Simulation summary

| crystal | symmetry | system | theory | remark | result | measured |
|---|---|---|---|---|---|---|
| tetragonal strontium titanate | No. 140 | Ta replacing Sr (Ta(Sr)), 1 of 8 replaced | DFT (r2SCAN) | doubtful: differences from other cells or methods may come from unequal k-meshes, smearings or other settings | largest spin moment on one atom 0.286 μB | - |
| B2 PtAl | No. 221 | - | DFT (PBEsol) | doubtful | density of states within about 0.4 eV of the Fermi level 0.351 states/eV per atom | - |
| Cd2SnO4 | Pbam | - | DFT (PBEsol) | - | formation energy -1.39 eV per atom | - |
| mitrofanovite Pt3Te4 | No. 166 | Nb replacing Pt (Nb(Pt)) (next to 6 Te), 1 of 12 replaced | DFT (r2SCAN) | - | substitution energy 0.95 eV | - |
| Y3NiGa3Si2 | P-62m | (10-10) surface, 5.9 Å film | r2SCAN+rVV10 | - | work function 3.42 eV | - |
| gadolinium cuprate (Gd2CuO4) | No. 139 | (100) face, film thickness 3.9 Å | MACE-MPA-0 (machine-learned potential) | - | surface energy 1.02 J/m² | - |
| L21 FeCo2Ga | - | Ge replacing Fe (Ge(Fe)), 1 of 8 replaced | PET-OMat-S (machine-learned potential) | - | substitution energy 0.14 eV | - |
| Fe4CoGa | No. 8 | - | hybrid DFT (HSE06) | - | calculated band gap 0.00 eV | - |
| Mo3Co3Al2 | No. 155 | Sn replacing Al (Sn(Al)), 1 of 8 replaced | r2SCAN+SOC | - | density of states within about 0.4 eV of the Fermi level 0.871 states/eV per atom | - |
| Nb5In | No. 123 | - | HISS | - | density of states within about 0.2 eV of the Fermi level 0.639 states/eV per atom | - |
| Hf2RuRh (110) | No. 225 | film thickness 6.8 Å | MACE-MPA-0 (machine-learned potential) | - | surface energy 1.71 J/m² | - |
| Sr6PtBi2 | P-62m | neutral Sr vacancy (11-fold site), 27-atom cell, from the pure elements | DFT (r2SCAN) | - | formation energy 0.99 eV | - |
| Sc3In2GaN6 | No. 38 | neutral vacancy on the N sublattice (V(N)) (site 1 of 6), 24-atom supercell, referenced to the pure elements | hybrid DFT (HSE06) | doubtful: it includes the strain energy of another functional's geometry | formation energy 2.81 eV | - |
| Ca2PdAuAl2Ge2 | No. 6 | - | DFT (PBEsol) | - | density of states within about 0.4 eV of the Fermi level 0.315 states/eV per atom | - |
| Mo3VS6Se2 | P3m1 | neutral S vacancy (site 3 of 6), 36-atom cell | HISS | - | net spin moment of the cell 3.133 μB; largest spin moment on one atom 1.194 μB | - |
| PtPdTe2Se2 | No. 14 | Cl replacing Se (Cl(Se)), 1 of 8 replaced | rVV10 | doubtful | substitution energy -0.48 eV | - |
| HfSTe | No. 156 | two-dimensional structure, thickness 1 layer | DFT (r2SCAN) | doubtful: it includes the strain energy of another functional's geometry | formation energy -1.37 eV per atom | - |
| Hf3ZrS7Te | No. 156 | Y replacing Zr (Y(Zr)), 1 of 4 replaced | PET-OMat-S (machine-learned potential) | doubtful: it includes the strain energy of another functional's geometry | substitution energy -0.27 eV | - |
| CaFe6Ge6 | No. 191 | Mo replacing Fe (Mo(Fe)), 1 of 18 replaced | hybrid DFT (HSE06) | doubtful: the run may have ended in a false, metastable or unconverged electronic or spin state | density of states within about 0.4 eV of the Fermi level 0.239 states/eV per atom; spin polarisation near the Fermi level -1.67 %; net spin moment of the cell 2.232 μB; largest spin moment on one atom 2.857 μB | - |
| zinc indium sulfide (ZnIn2S4) | No. 8 | - | r2SCANh | - | calculated band gap 1.07 eV | ZnIn2S4 (hexagonal, P63mc): band gap = 2.5 eV (powder, 300 K, UV-Vis diffuse reflectance) |
| Na2BSO4F3 | No. 2 | N replacing O (N(O)) (site 2 of 4), 4.17% N-doped | hybrid DFT (HSE06) | - | calculated widest gap near the Fermi level 3.684 eV; calculated gap between filled and empty levels 3.152 eV; net spin moment of the cell 1 μB; largest spin moment on one atom 0.527 μB | - |
| FeGa | R-3m | Zn substituting for Ga (site 3 of 3), 1 in 13 | DFT (r2SCAN) | - | density of states within about 0.4 eV of the Fermi level 0.441 states/eV per atom; spin polarisation near the Fermi level -55.87 %; net spin moment of the cell 31.55 μB; largest spin moment on one atom 2.779 μB | - |
| In3Ga3P4As2 | No. 1 | Ge replacing As (Ge(As)) (site 1 of 2), 1 of 6 replaced | DFT (r2SCAN) | - | substitution energy 1.56 eV | - |
| WTi2O6 | - | (10-10) film, about 13 Å thick (on the ordered crystal's own axes), with Nb for the outermost Ti | LDA+U | - | work function 3.82 eV | - |
| RuIr5 | No. 65 | neutral vacancy on the Ir sublattice (V(Ir)) (site 1 of 3), Ru-rich limit, 36-atom supercell | hybrid DFT (HSE06) | doubtful: it includes the strain energy of another functional's geometry | formation energy 3.15 eV | - |
| Ti2Co2Cu (100) | No. 127 | film thickness 10.0 Å | PET-OMat-S (machine-learned potential) | - | surface energy 1.97 J/m² | - |
| ScTeI | No. 156 | neutral vacancy on the Te sublattice (V(Te)), 27-atom host supercell | vdW-DF-C09 | - | net spin moment of the cell 2 μB; largest spin moment on one atom 0.426 μB | - |
| CaGa4 | No. 139 | La replacing Ca (La(Ca)), 1 of 9 replaced | hybrid DFT (HSE06) | doubtful | substitution energy -0.97 eV | - |
| Ti6ZnTe2 | No. 189 | - | hybrid DFT (HSE06) | - | density of states within about 0.2 eV of the Fermi level 0.409 states/eV per atom | - |
| ZrNi2Si2 | I4/mmm | Sb substituting for Si, 1 in 10 | DFT (r2SCAN) | - | density of states within about 0.4 eV of the Fermi level 0.543 states/eV per atom | - |
| Sn2Ge3C (100) | No. 44 | film thickness 3.9 Å | DFT (r2SCAN) | - | surface energy 0.54 J/m² | - |
| K3HWOS4 | No. 31 | Se replacing S (Se(S)) (site 2 of 3), 1 of 16 replaced | hybrid DFT (HSE06) | - | calculated widest gap near the Fermi level 3.307 eV; calculated gap between filled and empty levels 3.307 eV | - |